Task: estimate the r²SCAN+D3(BJ)-ATM result for the (101) surface plane of intermetallic ScV2Ga4 (No. 139) (8.0 Å film).
Answer: density of electronic states g(E) within roughly 0.2 eV on either side of the Fermi level 0.847 states/eV per atom

Q: What does DFT-r2SCAN give for a neutral Si vacancy (site 3 of 3) in Ti4Pt4GeSi3 (R3m) (36-atom cell, from the pure elements)?
A: The E_form is 4.3 eV.

Task: estimate the MS-PBEl result for NbW3S3Se5 (Pm).
Answer: density of electronic states g(E) within roughly 0.4 eV on either side of the Fermi level 0.253 states/eV per atom

Q: What does vdW-DF give for the (110) surface plane of intermetallic TiFe2Rh (No. 216) (6.2 Å film) (remark: doubtful)?
A: The density of electronic states g(E) within roughly 0.2 eV on either side of the Fermi level is 0.785 states/eV per atom, the spin polarisation near the Fermi level is -48.20 % and the maximum local spin moment is 2.825 μB.

Task: estimate the DFT-PBEsol result for intermetallic Ba2Ag3HgGa6 (No. 187).
Answer: atomic volume 21 Å3/atom

Q: What does WC give for the (0001) surface plane of intermetallic Mg6In8Ga (No. 148) (12.2 Å film) (remark: doubtful: it includes the strain energy of another functional's geometry)?
A: The specific surface energy is 0.5 J/m2.

Task: estimate the PET-OMat-S (machine-learned potential) result for CsRb2I3Br6 (No. 12).
Answer: bulk modulus 8 GPa

Task: estimate the HSE03 result for the (11-20) surface plane of Al5P2Sb3 (No. 160) (4.2 Å film) (remark: doubtful: it includes the strain energy of another functional's geometry).
Answer: specific surface energy 0.5 J/m2

Q: What does MS-PBEl give for a neutral Ag-on-In antisite in MnAgIn2Se4 (I-42m) (32-atom cell)?
A: The density of electronic states g(E) within roughly 0.4 eV on either side of the Fermi level is 0.196 states/eV per atom, the spin polarisation near the Fermi level is -24.04 %, the net μ_spin per cell is 19.3 μB and the maximum local spin moment is 4.364 μB.

Q: What does DFT-HSE06 give for the (10-10) surface plane of intermetallic Y6PdBi2 (No. 189) (14.5 Å film) (remark: doubtful: it includes the strain energy of another functional's geometry)?
A: The specific surface energy is 0.8 J/m2.

Task: estimate the DFT-HSE06 result for intermetallic ScMnRh2 (No. 225).
Answer: computed bandgap energy 0.0 eV

Q: What does DFT-PBEsol give for the (11-20) surface plane of sodium samarium telluride NaSmTe2 (No. 166) (4.5 Å film)?
A: The nearest-neighbor distance averaged over all atoms is 3.017 Å, the vertical distance between the film's topmost and bottommost nuclei is 2.617 Å and the shortest interatomic distance is 2.990 Å.

Q: What does DFT-PBEsol give for the barium iridium platinum sulfide BaIrPtS6 (No. 149)?
A: The density of electronic states g(E) within roughly 0.4 eV on either side of the Fermi level is 0.776 states/eV per atom.

Q: What does MS-B86bl give for intermetallic Zr4Au3In (No. 123)?
A: The density of electronic states g(E) within roughly 0.4 eV on either side of the Fermi level is 0.948 states/eV per atom.

Task: estimate the DFT-PBEsol result for substitutional Ce on the La site (Ce_La) (site 2 of 2) in sodium lanthanum niobium oxide NaLa2NbO6 (No. 146) (1 in 6).
Answer: net μ_spin per cell 1 μB and maximum local spin moment 0.843 μB

Task: estimate the DFT-HSE06 result for the sodium lithium zirconium sulfide Na2Li2ZrS4 (No. 12).
Answer: computed bandgap energy 2.3 eV

Task: estimate the DFT-r2SCAN result for Ta3NbO6 (P-1).
Answer: hole conductivity effective mass (directional harmonic mean) 1.421 mₑ and alloy formation enthalpy from the R-3 parent compounds Nb2O3 and Ta2O3 -18.38 meV per atom

Task: estimate the DFT-PBEsol result for the (11-20) surface plane of sodium copper sulfide NaCu4S4 (No. 164) (5.6 Å film).
Answer: electron work function 4.7 eV

Q: What does r²SCAN+D3(BJ) give for the palladium platinum indium fluoride PdPtIn2F12 (No. 12)?
A: The density ρ is 5.716 g/cm3, the nearest-neighbor distance averaged over all atoms is 1.982 Å, the lattice parameter a is 10.73 Å, the b-axis length is 8.047 Å, the cell parameter along the c axis is 5.229 Å and the ∠(a, c) of the conventional cell is 102.3 degrees.

Q: What does r²SCAN+SOC give for Zr2TaC2N (P3m1)?
A: The atomic volume is 12 Å3/atom.

Task: estimate the DFT-HSE06 result for substitutional Te on the Sb site (Te_Sb) in Sr4PSbI2 (No. 10) (1 in 4).
Answer: computed widest gap in the density of states around EF 1.665 eV and computed occupied-unoccupied gap 0.000 eV

Q: What does PET-OMAD-S (machine-learned potential) give for a neutral Au-site vacancy (V_Au) (site 1 of 2) in intermetallic Sr2Au6AgZn (No. 12) (30-atom cell, from the pure elements)?
A: The E_form is 0.6 eV.

Experiment gives Mg2SiO4 (forsterite, Pnma) a band gap of 8.7 eV (300 K, normal-incidence specular reflectance).
Task: estimate the vdW-DF2 result for Mg2SiO4 (No. 164).
Answer: computed widest gap in the density of states around EF 4.535 eV and computed occupied-unoccupied gap 4.535 eV

Task: estimate the DFT-PBEsol result for the (110) surface plane of cesium silver gallium chloride Cs2AgGaCl6 (No. 225) (14.3 Å film).
Answer: specific surface energy 0.2 J/m2

Task: estimate the DFT-r2SCAN result for a neutral Sn vacancy in a sheet of ZrTiSnS6 (36-atom cell).
Answer: electron affinity 5.8 eV

Q: What does r²SCAN+D3(BJ) give for neutral Te on the In site (Te_In) (site 4 of 4) in In4Ga4Se7Te (No. 1) (32-atom cell)?
A: The mean radial displacement of the defect's first coordination shell (positive outward) is 0.201 Å and the maximum atomic displacement in the host lattice is 0.902 Å.

Q: What does DFT-r2SCAN give for substitutional Sn on the Fe site (Sn_Fe) in tavorite FeSO4F (No. 15) (1 in 4) (remark: not the ground state)?
A: The lattice parameter a is 7.437 Å, the b-axis length is 7.101 Å, the cell parameter along the c axis is 7.431 Å, the average distance from the dopant site to its 6 nearest neighbors is 2.019 Å and the volume change per atom is 2.822 %.

Q: What does DFT-r2SCAN give for the manganese palladium antimonide MnPd6Sb (No. 123)?
A: The density of electronic states g(E) within roughly 0.4 eV on either side of the Fermi level is 0.615 states/eV per atom, the spin polarisation near the Fermi level is 0.18 % and the maximum local spin moment is 4.200 μB.

Task: estimate the SevenNet-0 (machine-learned potential) result for Fe2Se2S (No. 5) (remark: doubtful: it relaxed to a cell whose proportions differ from the given one's by over 8%).
Answer: atomic volume 16 Å3/atom

Q: What does DFT-PBEsol give for the (10-10) surface plane of titanium silicide Ti5Si (No. 155) (7.2 Å film)?
A: The specific surface energy is 2.2 J/m2.

Q: What does optB88-vdW give for the (10-10) surface plane of lanthanum iridium antimonide LaIrSb (No. 189) (12.9 Å film) (remark: doubtful: it includes the strain energy of another functional's geometry)?
A: The specific surface energy is 1.1 J/m2.

In the lab, bulk ThPt2 (I4/mmm) shows a band gap of 0 eV (metallic, no gap).
Q: What does DFT-HSE06 give for the (001) surface of ThPt2 (I4/mmm) (14.3 Å film)?
A: The computed bandgap energy is 0.0 eV.